P2O3 in P-1, (001) surface by r2SCAN+rVV10 => surface energy 0.11 J/m2
CoSc9Ga2Ta3Nb9O48 in P1 by DFT-r2SCAN => formation energy -3.15 eV/atom
Mg16GeTe18 in P3 by r2SCAN+rVV10 => formation energy -0.92 eV/atom
Ca3Y7Ge6 in P312 by DFT-r2SCAN => shear modulus 50 GPa, Young's modulus 118 GPa
La8Sc3Al4HfO24 in P4/m, (210) surface by DFT-r2SCAN => surface energy 1.33 J/m2
KBa2HfTaO7 in P4/mmm by DFT-r2SCAN => bulk modulus 119 GPa
Ba2BeSiO2N2 in C2/m by DFT-HSE06 => calculated band gap 4.09 eV
Sc5Os4Ga(110) surface in Cmmm by DFT-r2SCAN => surface energy 2.03 J/m2
TaPd2 in I4/mmm by DFT (LDA) => magnetic moment 0.00 μB/atom
LiCa6LaTi8O24 in Pm, H_i by derived from HSE06, and from a hydrogen-like model (on r2SCAN's band mass), and from the study of a defect (r2SCAN, against HSE06's band edges) => formation energy of H⁺ at hydrogen's donor level 1.68 eV
AcSi2(10-11) surface in P6/mmm by r2SCAN+rVV10 => surface energy 0.84 J/m2
La2CeThN4 in P2/m by DFT-r2SCAN => bulk modulus 139 GPa
Na3VSe4 in P2_12_12_1 by DFT-HSE06 => calculated least direct gap 1.97 eV
Bi2Si4O11 in P4_2/m by DFT-r2SCAN (remark: with most of the surface rearranged) => mean surface energy of the equilibrium shape 0.48 J/m², share of the equilibrium shape on its main form of face 84 %, flatness of the equilibrium shape 1, elongation of the equilibrium shape 2.91, sphericity of the equilibrium shape 0.75, formation energy of a 5 nm particle -2.398 eV per atom
Sr2Pd2Zn in Immm, (011) surface by DFT-r2SCAN => work function 2.63 eV
Mg2S2Cl3 in P-1 by r2SCAN+rVV10, harmonic => lowest optical phonon at Γ (negative if imaginary) by r2SCAN 64 cm⁻¹, highest phonon at Γ without the LO shift by r2SCAN 502 cm⁻¹, lowest phonon among the waves that double the cell (negative if imaginary) by r2SCAN 12 cm⁻¹, most imaginary phonon (negative, or 0 if there is none) by r2SCAN 0 cm⁻¹, top of the phonon spectrum by r2SCAN 503 cm⁻¹, mean phonon frequency by r2SCAN 214 cm⁻¹
Cs12HfSiTe2F16(0001) surface in R-3m by r2SCAN+rVV10 (remark: about 0.9 eV less on a face of like energy; the crystal distorts in a learned potential) => semilocal ionisation energy 3.64 eV, semilocal electron affinity 0.93 eV
Cs2TcO3F3 in Cmc2_1 by DFT-HSE06 => calculated band gap 4.51 eV
SrFeO4 in P21/c by r2SCANh => largest atomic moment 1.36 μB, magnetisation 0.00 T, lead of parallel spins over the best other order -3 meV per magnetic atom
Ho7Pt3 in P63mc by DFT-r2SCAN => volume 25.9 Å³/atom
W2As4Te3Se in R3m by optB86b-vdW => density 7.61 g/cm³, energy above competing phases 40 meV/atom
BeB2ON2(100) surface in Cmc2_1 by DFT-r2SCAN => surface energy 1.05 J/m2
AgI(201) surface in C2/c by r2SCAN+rVV10 (remark: perhaps lowered by a distortion) => surface energy 0.24 J/m2
BiO2 in Pbcn by DFT-r2SCAN => volume 14.6 Å³/atom [measured: BiO2 (P21/m): volume = 23.80 Å³/atom (298 K, diffraction)]
CoAl2O4 in Fd-3m by r2SCAN+U+rVV10 (remark: without LO-TO splitting) => highest zone-center phonon 790 cm-1 [measured: highest zone-centre phonon = 755 cm⁻¹ (single crystal, Raman)]
YMnGe2 in Cmcm by DFT-r2SCAN => formation energy -0.47 eV/atom
CsBiO2 in C2/c by DFT-r2SCAN => shear modulus 12 GPa, Young's modulus 31 GPa
MnRu15ZnGe15 in R3 by r2SCANh => largest atomic moment 3.82 μB, magnetisation 0.08 T
Ba8Bi4Rh3IrO20(001) surface in P1 by band alignment in G0W0 (on r2SCAN's bands) (remark: from the mean of two faces 0.6 eV apart) => ionisation energy by G0W0 2.85 eV, electron affinity by G0W0 1.95 eV
Ta2Co2GeSi(013) surface in P2_1/m, treated as non-magnetic by DFT-r2SCAN => surface energy 2.64 J/m2
CaSiF6 in P-1 by DFT-HSE06 => calculated band gap 9.92 eV
Ni6VO8 in Fm-3m by r2SCAN+U => largest atomic moment 1.67 μB, magnetisation 0.08 T, lead of parallel spins over the best other order -86 meV per magnetic atom